Simulation summary

vdW-DF-C09 run on trigonal KGeVCl6 (P312, #149) finished: largest spin moment on one atom = 2.020 μB
r2SCAN run on trigonal Ba3Fe2InO9 (P-3m1, #164), neutral missing Fe atom (VFe), 30-atom simulation cell finished: largest spin moment on one atom = 2.660 μB
r2SCAN run on (110)-oriented orthorhombic CoVO4 surface (Cmcm, #63), film thickness 13.5 Å finished: largest spin moment on one atom = 2.984 μB
PBEsol run on scheelite holmium orthovanadate finished: largest spin moment on one atom = 3.885 μB
r2SCAN+rVV10 run on monoclinic AgFeZr2F11 (C2/m, #12) finished: largest spin moment on one atom = 3.579 μB
HSE06 run on BaPbI, neutral missing I atom (VI) in a sheet, 24-atom simulation cell finished: largest spin moment on one atom = 0.073 μB
r2SCAN run on thortveitite-type indium disilicate, In-site W (WIn), on 1 of 6 sublattice sites (remark: doubtful: two programs disagree under PBEsol) finished: largest spin moment on one atom = 1.674 μB
PBEsol run on RbCrSnSe4 (Pm) (remark: doubtful: the moment doesn't fit the electron count, so bands are partly filled on this k-mesh) finished: largest spin moment on one atom = 2.794 μB
optPBE-vdW run on monoclinic Ca2MnBr6 (C2/m, #12) finished: largest spin moment on one atom = 4.419 μB
r2SCAN run on (110)-oriented half-Heusler HoNiBi surface, film thickness 4.5 Å finished: largest spin moment on one atom = 3.856 μB
PBEsol run on PrAlO3 (R-3c) finished: largest spin moment on one atom = 1.899 μB
HSE06 run on Cu3Au-type MnNi3 finished: largest spin moment on one atom = 3.898 μB [experiment: ordered moment 3.2 μB (for Mn, ordered alloy)]
HISS run on InMnF3 (C2/m), (100) surface, 16.2 Å film (remark: not the ground state) finished: largest spin moment on one atom = 4.417 μB
PBEsol run on hexagonal La3NiAlS7 (P63, #173) (remark: not the ground state) finished: largest spin moment on one atom = 1.192 μB
HSE06 run on Fe5CoNi4, (110)-cut slab, t_film ≈ 8 Å, surface ∥ parent {310}_tet finished: largest spin moment on one atom = 3.360 μB
r2SCAN+rVV10 run on monoclinic FeSeO3F (P21/c, #14) (remark: not the ground state) finished: largest spin moment on one atom = 4.061 μB
PBE0 run on SrHOBr (P63mc), N substituting for O, 1 in 8 (remark: doubtful: differences from other cells or methods may come from unequal k-meshes, smearings or other settings) finished: largest spin moment on one atom = 0.255 μB
HSE06 run on rock salt neptunium monophosphide finished: largest spin moment on one atom = 3.231 μB [experiment: ordered moment 2.2 μB (for Np)]
HSE06 run on paramontroseite vanadium dioxide, vanadium-site Zr (Zr_{V}), on 1 of 8 sublattice sites (remark: doubtful: the cells may differ in a second way, such as a distortion that only some of them made, so their differences needn't come from the stated change) finished: largest spin moment on one atom = 1.188 μB
AM05 run on rhombohedral ScIn2CrO6 (R3, #146) finished: largest spin moment on one atom = 2.754 μB
optB86b-vdW+U run on rhombohedral La2FeSnO6 (R-3, #148) (remark: not the ground state) finished: largest spin moment on one atom = 3.782 μB
HISS run on orthorhombic Ca3MnN4 (Pmn21, #31) finished: largest spin moment on one atom = 1.145 μB
PBEsol+SOC run on MnPbTeO6 (P312) (remark: not the ground state) finished: largest spin moment on one atom = 2.657 μB, largest orbital moment on one atom, in size = 0.025 μB
PBEsol run on Ni2GeO4 (Fd-3m), Pd substituting for Ni, 1 in 8 finished: largest spin moment on one atom = 1.558 μB